Task: estimate the r2SCAN result for tetragonal HfNbO4 (P-421m, #113).
Answer: average volume per atom 12 A^3/atom

Task: estimate the HISS result for tetragonal MnFe5Al4 (P4/mmm, #123) (remark: doubtful: it relaxed to a cell whose proportions differ from the given one's by over 8%).
Answer: average volume per atom 14 A^3/atom

Q: What does PET-OMAD-S (machine-learned potential) give for tetragonal BaIn6Sn2 (P4/mmm, #123) (remark: doubtful: it relaxed to a cell whose proportions differ from the given one's by over 8%)?
A: The average volume per atom is 29 A^3/atom.

Task: estimate the rVV10 result for hexagonal HfTe2 (P63/mmc, #194).
Answer: average volume per atom 32 A^3/atom

Q: What does PBEsol give for Mg2Pt2Si3 (C2/m)?
A: The average volume per atom is 16 A^3/atom.

Q: What does PET-OMat-S (machine-learned potential) give for monoclinic Mn2Pt3Ni3 (Cm, #8) (remark: not the ground state)?
A: The average volume per atom is 13 A^3/atom.

Task: estimate the LDA+U result for tetragonal EuCu4P3 (P4/mmm, #123).
Answer: average volume per atom 14 A^3/atom
As measured, it has a volume of 15.31 Å³/atom (293 K, diffraction).

Task: estimate the WC result for rhombohedral CuIn2Bi (R3m, #160) (at p = 1.5 GPa).
Answer: average volume per atom 24 A^3/atom

Task: estimate the r2SCAN result for tetragonal CdCoOS (P4/nmm, #129).
Answer: average volume per atom 16 A^3/atom

Q: What does HSE06+D3 give for thiourea (CH4N2S) (Pnma, #62)?
A: The average volume per atom is 11 A^3/atom.
In the lab, CH4N2S (Pnma) shows a volume of 11.27 Å³/atom (diffraction).

Task: estimate the PBEsol result for tetragonal Cu2InO4 (I41/a, #88) (remark: doubtful).
Answer: average volume per atom 10 A^3/atom

Q: What does PET-OMat-S (machine-learned potential) give for monoclinic CeMnOTe2 (C2/m, #12)?
A: The average volume per atom is 23 A^3/atom.

Q: What does PBEsol give for tetragonal Mn7Pd9 (I4/mmm, #139) ((110) plane strained biaxially by -1.2%) (remark: not the ground state)?
A: The average volume per atom is 14 A^3/atom.

Q: What does HSE06 give for Cu3VSe2Te2 (Cmm2) (Cmm2 order)?
A: The average volume per atom is 25 A^3/atom.

Q: What does PBEsol give for tetragonal SrFeAlSe4 (P4/nbm, #125) (at p = 3 GPa)?
A: The average volume per atom is 24 A^3/atom.

Task: estimate the PET-OMat-S (machine-learned potential) result for tetragonal SrCu2SiS4 (P-42c, #112).
Answer: average volume per atom 22 A^3/atom

Task: estimate the HSE06 result for Na2MgZrSeS3 (C2/m) (C2/m order with 50% unlike pairs).
Answer: average volume per atom 21 A^3/atom

Task: estimate the WC result for CsCl-type MgO (at p = 16 GPa).
Answer: average volume per atom 8 A^3/atom
In experiments on MgO (Fm-3m) at ambient pressure, the volume is 9.33 Å³/atom (298 K, diffraction).

Task: estimate the r2SCAN result for tetragonal Mn6ZnSnN2 (P4/mmm, #123) (uniaxial [100] strain of +3%).
Answer: average volume per atom 13 A^3/atom

Q: What does SevenNet-0 (machine-learned potential) give for monoclinic Ca2BiNbO6 (C2/m, #12)?
A: The average volume per atom is 14 A^3/atom.

Task: estimate the r2SCAN result for NaLi2AcP2 (P-3m1) (-1.6% uniaxial strain along [0001]).
Answer: average volume per atom 20 A^3/atom

Q: What does PBEsol give for β-MoSi2 (uniaxial [11-20] strain of -0.5%)?
A: The average volume per atom is 13 A^3/atom.
In the lab, unstrained MoSi2 (I4/mmm) shows a volume of 13.42 Å³/atom (diffraction).

Task: estimate the PET-OMat-S (machine-learned potential) result for trigonal Ga3AlPAs3 (P3m1, #156).
Answer: average volume per atom 23 A^3/atom

Task: estimate the LDA result for orthorhombic Ga2BPAs2 (Imm2, #44).
Answer: average volume per atom 18 A^3/atom

Task: estimate the LDA result for trigonal PtIr2Si2 (P-3m1, #164).
Answer: average volume per atom 14 A^3/atom

Task: estimate the PET-MAD-S 1.6 (machine-learned potential) result for tetragonal Au3Cu (I4/mmm, #139).
Answer: average volume per atom 16 A^3/atom
Measurements on Au3Cu (Pm-3m) find a volume of 15.58 Å³/atom (diffraction).

Q: What does MACE-MPA-0 (machine-learned potential) give for hexagonal Zr2Sn (P63/mmc, #194)?
A: The average volume per atom is 22 A^3/atom.

Q: What does PBEsol give for triclinic Mo2RuTe4 (P-1, #2)?
A: The average volume per atom is 24 A^3/atom.

Q: What does PET-OMAD-S+D3(BJ) (machine-learned potential) give for monoclinic In3GaTeSe3 (Pm, #6) (28% unlike-species pairs, Pm ordering)?
A: The average volume per atom is 28 A^3/atom.

Q: What does PBEsol give for orthorhombic Ti2CrCN2 (Fmm2, #42) (at p = 8 GPa)?
A: The average volume per atom is 9 A^3/atom.

Task: estimate the HISS result for FePdS2 (P-6m2) (at 8 GPa) (remark: doubtful).
Answer: average volume per atom 16 A^3/atom

Q: What does r²SCAN+D3(BJ) give for dry ice (CO2) (at p = 1 GPa)?
A: The average volume per atom is 13 A^3/atom.
As measured, CO2 (Pa-3) at ambient pressure has a volume of 14.82 Å³/atom (150 K, diffraction).